At the SevenNet-0 (machine-learned potential) level, hexagonal ZnTe in #181 shows a shear modulus (Hill average) of 14.08 GPa, a Young's modulus (Hill average) of 38.37 GPa, a Poisson's ratio (Hill average) of 0.363, a longitudinal speed of sound in a polycrystal of 3.299 km/s, a transverse speed of sound in a polycrystal of 1.531 km/s and an elastic Debye temperature of 171.8 K. In experiments on ZnTe (F-43m), the shear modulus is 23.5 GPa, the Young's modulus is 61.1 GPa, the Poisson's ratio is 0.3 (isotropic average of measured elastic constants) and the longitudinal speed of sound is 3.8 km/s (298 K). In experiments on ZnTe (cubic, F-43m), the Debye temperature is 225 K (single crystal).
At the DFT-PBEsol level, WC-type VC (+1% equibiaxial strain in (0001)) shows a density of states within about 0.2 eV of the Fermi level of 0.863 states/eV per atom, a mean Fermi velocity of 2.553 10⁵ m/s, a spin polarisation near the Fermi level of -8.74 %, a largest spin moment on one atom of 0.501 μB, an energy relative to the unstrained cell of 2.830 meV/atom and a mean in-plane stress, positive in tension of 5.300 GPa.
According to DFT-PBEsol, orthorhombic HfZr2GeO8 in #21 has a formation energy of -3.01 eV/atom.
At the DFT-PBEsol level, tetragonal Na2Zn2CSe in #99 (+2.4% uniaxial deformation along [001], cell otherwise fixed) shows a mean distance to the nearest neighbour of 2.449 Å and a shortest distance from Na to its first shell of neighbours of 2.794 Å.
At the BLYP level, AlB2-type WB2 in #191 shows a volume of 9.2 Å³/atom. In experiments on it, the volume is 8.03 Å³/atom (diffraction).
According to optB88-vdW, tetragonal YNbO4 in #115 has a volume of 11.7 Å³/atom. When YNbO4 (C2/c) is measured, the volume is 12.22 Å³/atom (diffraction).
According to PET-OMat-S (machine-learned potential), β-Mg3As2 in P-3m1 has a bulk modulus of 53 GPa.
According to rigid-ion Morse (force field), monoclinic Mg5Zn2O7 in #12 (ε_[010] = +1.5%, uniaxial) has an energy relative to the unstrained cell of 1.471 meV/atom and a uniaxial stress, positive in tension of 3.263 GPa.